Computed values

DFT-PBEsol gives the tetragonal NbTe4(1 1 0) surface in P4/mcc (14.0 Å thick film) a work function of 4.01 eV.
SevenNet-0 (machine-learned potential) predicts that triclinic In2AlGa3N6 in P1 has a shear modulus (Hill average) of 77.90 GPa, a Young's modulus (Hill average) of 201.6 GPa, a highest zone-centre vibration of the computed cell of 649.2 cm⁻¹, an energy of mixing from InAl2N3 and InGa2N3 in the Cmc21 structure of -2.205 meV/atom, a Poisson's ratio (Hill average) of 0.294 and a Vickers hardness (empirical estimate) of 11.76 GPa.
DFT-PBE predicts that tetragonal Sr2TiSnO6 in I4/m has a formation energy of -2.66 eV/atom.
DFT-r2SCAN predicts that a neutral O vacancy in rock-salt BaO in Fm-3m (32-atom cell, Ba-rich) has a formation energy of 0.64 eV.
r2SCAN+D4 predicts that monoclinic RbH2PO4 in P21/m has a volume of 12.8 Å³/atom. Measurements on RbH2PO4 (P21/m) find a volume of 13.58 Å³/atom (diffraction).
DFT-PBEsol gives GaAl2N3 in P3m1 a lattice constant a of 3.124 Å and a lattice constant c of 7.650 Å.
DFT (LDA) predicts that a neutral W vacancy in a sheet of TaWS4 (36-atom cell, from the pure elements) has a formation energy of 6.20 eV.
DFT-r2SCAN gives the BCT-ZnO(1 0 0) surface (5.5 Å thick film) a computed smallest direct gap of 1.821 eV. In the lab, bulk ZnO (P63mc) shows a band gap of 3.4 eV.
MACE-MPA-0 (machine-learned potential) predicts that neutral antisite Ge on the Hf sublattice (Ge_Hf) in scheelite HfGeO4 (24-atom cell, chemical potentials of the pure elements) has a formation energy of 8.15 eV.
DFT-r2SCAN gives monoclinic Co2AgCu in Cm a magnetic moment of 0.90 μB/atom.
DFT-PBEsol gives the (110) surface of B2 MnPd in Pm-3m (17.4 Å film) (remark: not the ground state) a work function of 4.62 eV.
r2SCAN+D4 gives the wurtzite CdTe(11-20) surface (9.2 Å thick film) an electron affinity of 3.48 eV. In experiments on CdTe (F-43m), the electron affinity is 4.28 eV.
PBE+D3 gives the trigonal LaLuO3(11-20) surface in P3m1 (3.8 Å thick film) an electron affinity of 1.54 eV.
PET-OMat-S (machine-learned potential) gives LaCu4Ni in Cmmm a formation energy of -0.19 eV/atom. In the lab, LaCu4Ni (P6/mmm) shows a formation enthalpy of -93.3 kJ/mol, or -0.161 eV/atom (298 K).
r2SCAN+rVV10 predicts that a sheet of ZrSnSe4 in C2/m (4 layers) has a density of states within about 0.2 eV of the Fermi level of 0.150 states/eV per atom.
r2SCAN+D3(BJ)-ATM gives the trigonal ordered Sc0.5In0.5N(11-20) surface in P3m1 (8.9 Å thick film) a surface energy of 1.78 J/m2.
DFT-PBEsol gives chalcopyrite AgAlSe2 a lattice constant a of 5.909 Å, a lattice constant c of 11.04 Å, a density of 5.044 g/cm³, a mean distance to the nearest neighbour of 2.456 Å and a mean distance from Se to its 4 nearest neighbours of 2.508 Å. When it is measured, a = 5.974 Å (powder X-ray diffraction) and the density is 5.07 g/cm³ (chalcopyrite, X-ray).
MACE-MPA-0 (machine-learned potential) gives a neutral O vacancy in MgO in Pm-3n (24-atom cell, Mg-rich) a formation energy of 0.89 eV.
DFT-r2SCAN predicts that As at the S position (As_S) in beta-Zr2N2S (25% As doping) (remark: doubtful) has a net spin moment of the cell of 0.076 μB and a largest spin moment on one atom of 0.041 μB.
CHGNet 0.3.0 (machine-learned potential) predicts that the orthorhombic WTiO4(1 0 0) surface in Cmmm (13.3 Å thick film) has a surface energy of 0.63 J/m2.
DFT (LDA) gives the trigonal Sn2GeSeTe2(11-20) surface in P3m1 (6.4 Å thick film) an ionization potential of 4.91 eV.
SCAN predicts that the orthorhombic Ga2AlP3(1 0 0) surface in Imm2 (5.8 Å thick film) has an ionization potential of 5.77 eV.
DFT-PBE predicts that the tetragonal ScPO4(1 0 0) surface in I-4 (11.4 Å thick film) has an electron affinity of 3.82 eV.
DFT-PBE predicts that hexagonal IrPt3Ag4 in P-6m2 (remark: doubtful) has a density of states within about 0.4 eV of the Fermi level of 0.683 states/eV per atom and an energy of mixing from IrAg and PtAg in the P-6m2 structure of 25.99 meV/atom.